DFT results

Compound; Symmetry; System; Theory; Result; expt.
HgZn3STe3; R3m; -; HISS; "calculated smallest direct gap 0.869 eV; hole mass (harmonic mean over directions) 0.253 m_e"; -
ordered BaCaSi0.5Ge0.5Te4; Pm, #6; -; PBEsol; calculated smallest direct gap 0.611 eV; -
PbTiF6; Fm-3m; +1.5% uniaxial strain along [001]; HSE06; calculated smallest direct gap 5.500 eV; -
NaLi2As; Fm-3m, #225; -; AM05; calculated smallest direct gap 1.613 eV; -
ordered Ga0.375Al0.625N; P3m1, #156; -; HSE06; calculated smallest direct gap 4.365 eV; -
Ag2SbOF5; Imm2, #44; -; evGW0@r2SCAN; calculated smallest direct gap 4.851 eV; -
K2BiIO6; Fm-3m, #225; -; GW (G0W0 from HSE06); calculated smallest direct gap 4.028 eV; -
Cd2TiSe2S2; Fmm2; -; HISS+SOC; calculated smallest direct gap 3.000 eV; -
Sc2SbAsO6; R3m, #160; -1.6% biaxial strain in the (10-10) plane; r2SCAN-L; calculated smallest direct gap 4.024 eV; -
HfO2; C2/m; -; MN15-L; calculated smallest direct gap 5.057 eV; HfO2 (monoclinic, P21/c): smallest direct gap = 5.61 eV (powder, 300 K, diffuse reflectance)
SrZnCdF6; P312, #149; +2% biaxial strain in the (0001) plane, other dimensions held; HSE06; "calculated smallest direct gap 6.613 eV; energy relative to the unstrained cell 6.196 meV/atom; mean in-plane stress, positive in tension 3.054 GPa"; -
Ba2In2O5; P4/mmm, #123; -; HSE06; calculated smallest direct gap 2.311 eV; Ba2In2O5 (Ima2): optical gap = 2.94 eV (at an unstated temperature, by diffuse reflectance spectroscopy, on a polycrystal)